{"compound": "UO₂(OH)₂·2H₂O", "space_group": "P2₁/c, monoclinic", "method": "r2SCAN+rVV10", "magnetic moment [μ_B/atom]": 0.00}
{"compound": "LiFeP₂S₆", "space_group": "C2, monoclinic", "method": "r2SCAN+rVV10", "magnetic moment [μ_B/atom]": 0.00}
{"compound": "CaOsBH", "space_group": "P4/nmm, tetragonal", "method": "r2SCAN meta-GGA", "excess of occupied over unoccupied states in the immediate vicinity of E_F [%]": -6, "DOS on the side of E_F with fewer states [per eV per atom]": 0.29}
{"compound": "Sr₂LaTi₂O₇", "space_group": "I4mm, tetragonal", "method": "r2SCAN meta-GGA", "heat of formation [eV atom⁻¹]": -3.44}
{"compound": "Sn₃Ge₂Br₈", "space_group": "R3̄m, rhombohedral", "method": "r2SCAN+rVV10", "volume [Å³/atom]": 32.7}
{"compound": "KFe₂(PO₄)₂", "space_group": "P2₁/c, monoclinic", "method": "r2SCAN+U", "remark": "the magnetic order is undecided", "magnetic moment [μ_B/atom]": 0.00}
{"compound": "LaHg₂F₇", "space_group": "Imm2, orthorhombic", "method": "r2SCAN meta-GGA", "magnetic moment [μ_B/atom]": 0.00}
{"compound": "InOF", "space_group": "Cmmm", "method": "r2SCAN meta-GGA", "magnetic moment [μ_B/atom]": 0.00}
{"compound": "HgBeF₄", "space_group": "Fddd, orthorhombic", "method": "r2SCAN+rVV10", "elastic shear modulus [GPa]": 19, "tensile modulus [GPa]": 53}
{"compound": "corundum-type Mn₂O₃", "method": "r2SCAN+U", "maximum local moment m_max [μB]": 3.60, "net magnetization [T]": 1.81, "absolute DOS spin polarization at E_F [%]": 100, "E(lowest non-FM order) − E(FM) [meV per magnetic atom]": 65, "experimental value": "Mn2O3 (Pbca): ordered moment = 3.5 μB (for Mn, 2 K, neutron powder diffraction)"}
{"compound": "LiFeS2", "space_group": "R3", "method": "r2SCAN meta-GGA", "D_calc [g/cc]": 2.19, "cohesive energy [eV atom⁻¹]": 3.89}
{"compound": "EuBeSiO₄", "space_group": "I4̄, tetragonal", "method": "r2SCAN+rVV10", "D_calc [g/cc]": 4.88, "cohesive energy [eV atom⁻¹]": 6.40}
{"compound": "Ag₂HgSnSe₄", "space_group": "I222, orthorhombic", "method": "r2SCAN+rVV10", "magnetic moment [μ_B/atom]": 0.00}
{"compound": "NaYCu2O4", "space_group": "P21/m", "method": "r2SCAN+rVV10", "calculated band-gap energy [eV]": 1.00}
{"compound": "K₂HfCd₃As₄", "space_group": "C222, orthorhombic", "method": "r2SCAN+rVV10", "D_calc [g/cc]": 5.47, "energy relative to competing phases [meV atom⁻¹]": 7, "cohesive energy [eV atom⁻¹]": 3.08}
{"compound": "NbMn₆Ge₆", "space_group": "Immm, orthorhombic", "method": "r2SCAN meta-GGA", "D_calc [g/cc]": 7.85, "energy relative to competing phases [meV atom⁻¹]": 58, "cohesive energy [eV atom⁻¹]": 3.94, "N(E_F) [per eV per atom]": 0.37}